Computed values

Within r²SCAN+rVV10, cubic NNb is found to have a V/N of 10.7 Å^3/atom. Measurements on it find a volume of 10.47 Å³/atom (diffraction).
AuBiS2 in Amm2, no. 38 was studied in PET-OMat-S (machine-learned potential), where its formation enthalpy equals -0.04 eV atom⁻¹.
Within LDA, Br4P4V5 in Cm, no. 8 is found to have an electronic DOS in a window of about ±0.4 eV centered on the Fermi energy of 0.533 states/eV per atom.
Sn2GeSiO8 in I-4 was studied in PBEsol, where its lowest ω_opt(Γ) (< 0 if imaginary) equals 97.76 cm-1, its orientationally averaged electronic relative permittivity ε_r,∞ equals 4.806 and its static refractive index n(0) averaged over directions equals 2.192.